Computed values

formula, space group, case, functional, remark, calculated electronic band gap [eV], expt.
CO₄Si, C2, pressure: 2.5 GPa, PBE0@PBE, -, 7.73, -
B₂NSb, P3m1, -, HSEsol, -, 0.00, -
GaAlN2, P3m1, -2% biaxial strain in the (0001) plane, PBE+D3(BJ), -, 2.99, -
MoReS₈W₂, P6̄m2, under biaxial strain of -2% in the (0001) plane, GFN1-xTB (tight binding), -, 0.00, -
LiFeO2, I41/amd, -, PBEsol, -, 0.00, -
GeS, -, "freestanding sheet, under an in-plane biaxial strain of +0.5%", PBE, doubtful: it relaxed to a cell whose proportions differ from the given one's by over 8%, 1.82, -
N₂ScTi, Pmmn, -, LDA, -, 0.00, -
C₃Si, P4̄m2, under biaxial strain of +3% in the (001) plane, HSE06, -, 2.64, -
C₂NbSb, -, "freestanding sheet, +1.2% in-plane uniaxial strain perpendicular to the shortest lattice vector", GLLB-SC, -, 1.40, -
S₆SnSr₂V, P3̄m1, pressure: 6 GPa, PBE, -, 0.00, -
alpha-N₄Si₃, -, "-1.5% [0001] uniaxial strain, lateral dimensions fixed", HSE06@PBE, -, 5.99, "unstrained N4Si3 (P31c): optical gap = 5.6 eV (powder, diffuse reflectance edge)"
Ge₅Pb₃Sn₂, I4̄m2, -, PBEsol, -, 0.00, -